Crystal & Symmetry & System & Theory & Remark & Result & lab value \\
\hline
Al2BiAs & I-42d & - & Boltzmann equation in r2SCAN+rVV10 & - & Wigner coherence term as a fraction of the total lattice thermal conductivity at 300 K (r2SCAN, Boltzmann transport) 0.51 %; lattice thermal conductivity anisotropy ratio κ_max/κ_min at 300 K (BTE, r2SCAN) 1.18; smallest eigenvalue of the κL tensor at 300 K (r2SCAN-BTE) 17.16 W/m-K; mean relative phonon linewidth at 300 K (BTE, r2SCAN) 0.36 %; κl,avg (300 K, phonon BTE, r2SCAN) 19.25 W/m-K & - \\
O₅V₂ & P4/n & - & G0W0@r2SCAN, with spin-orbit coupling where it matters, averaged at 300 K, over all directions & - & mean effective mass of conduction electrons from one-shot GW 1.47 mₑ & - \\
RuP4 & P41212 & temperature: 600, bands: hse06, carriers: holes, doping: 19 & AMSET without the carriers' screening of phonons (r2SCAN's bands fitted to HSE06's, without spin-orbit coupling) & - & AMSET-predicted Seebeck coefficient α at nh = 10¹⁹ cm⁻³ and T = 600 K 502 uV/K; AMSET power factor S²σ at optimal hole doping at 600 K 82.2 μW/(cm K²); AMSET best-axis power factor S²σ at optimal hole doping at 600 K 90.8 μW/(cm K²); AMSET p-type PF_best/PF_worst at 600 K and the optimal doping for the best axis 1.4; peak p-type ZT at 600 K with an assumed lattice thermal conductivity 2.00 & - \\
perovskite-type CuO₆Ta₂ & Pmmm & temperature: 300 & Boltzmann equation in r2SCAN+U & without scattering by spins & average κ_lat (r2SCAN+U, 300 K) 9.53 W/m-K & - \\
N₂VZn & I-42d & - & r²SCAN & - & maximum on-site magnetic moment 0.83 μ_B; saturation magnetic polarisation Js 0.25 T; energy of the lowest non-ferromagnetic order relative to the ferromagnetic state 61 meV per magnetic atom & - \\
OTi & P-6m2 & - & r2SCAN+U & - & E_form -2.52 eV atom⁻¹ & OTi (phase not stated): formation enthalpy -519.7 kJ/mol (298 K) \\
AuCuO₂ & P2₁/c & temperature: 300 & Boltzmann equation in PET-MAD, on a structure that the potential relaxed and DFT didn't & - & off-diagonal fraction κOD/κL at 300 K (phonon Boltzmann transport, MLFF) 1.55 %; proportion of heat-carrying phonon scattering due to 4-phonon interactions at 300 K (Peierls-Boltzmann equation, machine-learning force field) 17.4 %; MFP below which phonons contribute 50% of κ_lat at 300 K (ML potential, BTE) 17.9 nm; κph(300 K) along a from Boltzmann transport with a machine-learned force field 8.52 W/m-K; bb component of the lattice thermal conductivity tensor at 300 K (BTE with MLIP force constants) 8.68 W/m-K; c-axis lattice thermal conductivity at 300 K from the Boltzmann transport equation with a machine-learned potential 11.29 W/m-K & - \\
LiNbO₆W & P1 & - & r2SCANh & - & average volume per atom 12.6 Å^3/atom & LiNbO6W (P-421m): volume 11.29 Å³/atom (diffraction) \\